Computed values

formula	symmetry	case	expt.	method	remark	result
NbN	Fm-3m	-	-	GGA-PBE	-	density of states within about 0.2 eV of the Fermi level 0.504 states/eV per atom; mean Fermi velocity 8.103 10⁵ m/s
MnFe5Se6	P-3m1	+2.4% biaxial strain in the (0001) plane	-	r²SCAN	-	net moment 1.1 μB per atom
ordered Ge0.5Si0.5CrTe3	R3	-	-	r²SCAN+rVV10	-	volume 28 Å³ per atom
ordered W0.75Mo0.25S0.25Se1.75	P3m1	-	-	DFT-LDA	-	theoretical smallest direct gap 1.125 eV
ordered Si1.5Ge0.5C	P3m1	at 2 GPa	-	rev-vdW-DF2	-	change in volume -2.506 %
InGa2AsSb2	P3m1	-	-	GGA-PBEsol	-	volume 29 Å³ per atom
ordered BaTi0.5Zr0.5O3	P4/mmm	+2% uniaxial strain along [100]	-	LAK	-	mean electron mass 0.70 electron masses
MgSiN2	P3m1	-	MgSiN2 (Pna21): Poisson's ratio 0.246 (powder), longitudinal speed of sound 10.33 km/s (polycrystal), transverse speed of sound 5.99 km/s (polycrystal), Debye temperature 900 K (polycrystal, from elastic constants)	GGA-PBE	-	elastic constant C33 309.2 GPa; elastic constant C44 58.89 GPa; Poisson's ratio (Hill average) 0.268; longitudinal speed of sound in a polycrystal 9.243 km/s; transverse speed of sound in a polycrystal 5.204 km/s; elastic Debye temperature 772.8 K
BaTaO3	Pm-3m	-	-	GGA-PBEsol	-	bulk modulus 196 GPa
ordered Sr0.5Ca0.5Au2As2	C2/m	-	-	GGA-PBEsol	-	volume 21 Å³ per atom
PbSi7C8	P3m1	-	-	GGA-PBE	-	theoretical band gap 0.2 eV
4H-SiC	P63mc	+2.4% uniaxial strain along [1-100], other dimensions held	unstrained SiC (3-layer polytype, F-43m): highest zone-centre phonon 795 cm⁻¹ (Raman)	Vashishta (force field)	without LO-TO splitting	top optical phonon 1015 cm⁻¹
ordered Hg0.25Zn0.75Se0.5Te0.5	P3m1	-3% biaxial strain in the (0001) plane	-	PET-OMAD-S (machine-learned potential)	-	energy relative to the unstrained cell 13.88 meV/atom; mean in-plane stress, positive in tension -2.840 GPa
WIn2B2	Imm2	-	-	GGA-PBEsol	-	volume 15 Å³ per atom
Lu2TaNbO8	P2	-1.5% uniaxial strain along [100]	-	WC	-	theoretical smallest direct gap 3.660 eV
wurtzite GaP	-	+1% uniaxial strain along [11-20]	-	SevenNet-0+D3(BJ) (machine-learned potential)	-	energy relative to the unstrained cell 0.495 meV/atom; uniaxial stress, positive in tension 0.787 GPa
Cu2CN2	I4/mmm	-	-	GW (G0W0 from PBE)	-	theoretical band gap 1.0 eV
Al8C3N4	R-3m	at 5 GPa	Al8C3N4 (R-3m) at ambient pressure: volume 10.93 Å³/atom (diffraction)	GGA-PBE	-	volume 11 Å³ per atom
Zr2GeSiO8	I-4	-1.5% biaxial strain in the (110) plane	-	HSE06@PBE	-	theoretical band gap 6.0 eV
PdPt	P-3m1	on the lattice of PdNi	-	GGA-PBEsol	-	density of states within about 0.2 eV of the Fermi level 1.969 states/eV per atom; mean Fermi velocity 2.741 10⁵ m/s
Hf2ZrC3	Cmcm	-	-	GGA-PBE	-	density 10.54 g/cm³; mean distance to the nearest neighbour 2.324 Å; lattice constant a 4.668 Å; lattice constant b 14.00 Å; lattice constant c 4.668 Å
ScLuTa2O8	P2	-	-	r²SCAN	doubtful: it includes the strain energy of another functional's geometry	energy of formation -3.6 eV per atom
VCuBr2F	P2/m	-	-	HSE03	-	largest spin moment on one atom 2.107 μB
ordered Ba0.5Sr0.5Zr0.5Ti0.5O3	Pmmm	-1.6% uniaxial strain along [010]	-	GGA-PBE	-	volume 14 Å³ per atom